Calculations on rhombohedral Sn3As2 (R-3m) (treated as non-magnetic) with r²SCAN+rVV10 yield a mass density of 6.66 g/cm^3, a crystal binding energy relative to isolated atoms of 3.37 eV atom⁻¹ and a DOS(E_F) of 0.288 per eV per atom.
Calculations on cubic ScNiCuAl (F-43m) with r2SCAN meta-GGA yield a mass density of 5.72 g/cm^3, an E_hull (compound itself excluded from the hull) of 20 meV per atom, a crystal binding energy relative to isolated atoms of 4.55 eV atom⁻¹ and a DOS(E_F) of 0.55 per eV per atom.
Calculations on rhombohedral MgVO2 (R-3m) (temperature: 1600) with PET-OMat, by classical dynamics at 300 K yield an α_L(300 K) from MD with a universal MLIP of 15.7 ×10⁻⁶ K⁻¹.
Calculations on RuInAs2 (P4/mbm) with r²SCAN+rVV10 yield a formation energy of -0.2 eV atom⁻¹.
With r2SCAN meta-GGA, we obtain for monoclinic SrGePN3 (P2_1) a mass density of 4.49 g/cm^3, an E_hull (compound itself excluded from the hull) of 68 meV per atom and a crystal binding energy relative to isolated atoms of 4.72 eV atom⁻¹.
Calculations on tetragonal Pt2CuGa (P4/mmm) with r2SCAN meta-GGA yield a formation energy of -0.5 eV atom⁻¹.
Calculations on cubic Mg3NF3 (Pm-3m) with HSE06 hybrid DFT yield a calculated energy band gap of 5.4 eV.
Calculations on hexagonal MnIr3 (P6_3/mmc) with r2SCAN meta-GGA yield a magnetization M of 0.0 μB per atom.
With r²SCAN+U, we obtain for triclinic ErNi2ScO5 (P-1) a mass density of 7.15 g/cm^3 and an E_hull (compound itself excluded from the hull) of 39 meV per atom.
With r²SCAN+rVV10, we obtain for In2SnO5 (Pbcn) a calculated E_g (direct) of 1.42 eV.
With r²SCAN+rVV10, we obtain for orthorhombic Pr2Cd3Sb4 (Cmcm) (treated as non-magnetic) a formation energy of -0.6 eV atom⁻¹.
With r²SCAN+rVV10, we obtain for PtSi2As4 (P-3) a mass density of 6.17 g/cm^3, an E_hull (compound itself excluded from the hull) of 21 meV per atom and a crystal binding energy relative to isolated atoms of 4.30 eV atom⁻¹.
Calculations on NbP2Se7 (Cccm) with r²SCAN+rVV10 yield a formation energy of -0.4 eV atom⁻¹.
With the learned potential PET-OMat, at its own relaxed structure and not DFT's, we obtain for monoclinic BaTa5Ni3 (C2/m) an equilibrium volume predicted by a machine-learned interatomic potential of 21.87 Å³ per atom, a formation energy ΔE_f with structures relaxed and evaluated by a machine-learned interatomic potential of -0.192 eV atom⁻¹ and a MLIP energy above competing phases (MLIP-relaxed structures) of 30 meV per atom.
With r²SCAN+rVV10, we obtain for AgTaSb2Te6 (P-1) (no spin) a cell volume per atom of 30 Å³ per atom.
With r2SCAN meta-GGA, we obtain for the (101) tetragonal Ca4MgPdSi2 surface (I4/mcm) a surface energy of 0.9 J m-2.
With r2SCAN meta-GGA, we obtain for K4BN2Cl (P321) a magnetization M of 0.0 μB per atom.
With r²SCAN+U, we obtain for cubic Cu3Os4O12 (Im-3) a cell volume per atom of 11 Å³ per atom.
With r²SCAN+rVV10, we obtain for rhombohedral Pt4CuSb3 (R-3m) (treated as non-magnetic) a mass density of 13.38 g/cm^3, a crystal binding energy relative to isolated atoms of 4.97 eV atom⁻¹ and a DOS(E_F) of 0.42 per eV per atom.
Calculations on monoclinic Ag2TiSnO6 (C2) with r²SCAN+rVV10 yield a formation energy of -1.4 eV atom⁻¹.
With r2SCAN meta-GGA, we obtain for rhombohedral BaGa2TiO6 (R-3m) a mass density of 6.02 g/cm^3, an E_hull (compound itself excluded from the hull) of 34 meV per atom and a crystal binding energy relative to isolated atoms of 5.66 eV atom⁻¹.
Calculations on orthorhombic Cr3GeC (Cmcm) with r2SCAN meta-GGA yield a mass density of 6.77 g/cm^3, an E_hull (compound itself excluded from the hull) of -6 meV per atom, a crystal binding energy relative to isolated atoms of 4.43 eV atom⁻¹ and a DOS(E_F) of 0.45 per eV per atom.
Calculations on the (331) rock-salt AgI surface with r2SCAN meta-GGA (remark: perhaps lowered by a distortion) yield a surface energy of 0.1 J m-2.
Calculations on Mg3SiO4F2 norbergite with r2SCAN meta-GGA yield a cell volume per atom of 11 Å³ per atom. Measurements on it find a volume of 10.38 Å³/atom (296 K, diffraction).
With a learned potential, on a structure that the potential relaxed and DFT didn't, we obtain for rhombohedral Ca3N2 (R-3m) a volume of the MLFF-optimized structure without DFT optimization of 21.35 Å³ per atom, a formation energy from a machine-learning potential on its own relaxed structure without DFT relaxation of -0.710 eV atom⁻¹ and an energy relative to competing phases from a machine-learning potential, on a geometry optimized with the potential but not with DFT of 140 meV per atom. Experimentally, Ca3N2 (Ia-3) has a formation enthalpy of -108.2 kcal/mol (298 K).
With r²SCAN+U, we obtain for monoclinic NiB2O4 (C2/c) a max. atomic moment of 1.71 Bohr magnetons, a saturation magnetization of 0.00 T and an energy gain of the FM state over the most stable alternative spin configuration of -7 meV per magnetic atom.
With r²SCAN+rVV10, we obtain for tetragonal V4Pd (I4/m) a calculated energy band gap of 0.0 eV.
Calculations on triclinic SbTe2IO12 (P-1) with r²SCAN+rVV10 yield a bulk modulus K of 115 GPa.
With r²SCAN+rVV10, we obtain for antifluorite Rb2Te a cell volume per atom of 51 Å³ per atom.
Calculations on orthorhombic Na2MnN2 (Ibam) with r2SCAN meta-GGA yield a max. atomic moment of 1.70 Bohr magnetons, a saturation magnetization of 0.00 T and an energy gain of the FM state over the most stable alternative spin configuration of -316 meV per magnetic atom.
Calculations on cubic ZrNb3Mn4Sb4 (P-43m) with DFT (PBEsol) yield a mass density of 8.16 g/cm^3, an E_hull (compound itself excluded from the hull) of 167 meV per atom and a DOS(E_F) of 0.52 per eV per atom.
Calculations on tetragonal CaRuO4 (I4_1/amd) with r2SCAN meta-GGA yield a max. atomic moment of 0.78 Bohr magnetons, a saturation magnetization of 0.00 T and an energy gain of the FM state over the most stable alternative spin configuration of -26 meV per magnetic atom.